* double perovskite MgMoO₆Sr₂ [I4/m, tetragonal]: AM05 atomic volume 12.3 Å^3/atom; vs expt.: MgMoO6Sr2 (P-1): volume = 12.29 Å³/atom (diffraction)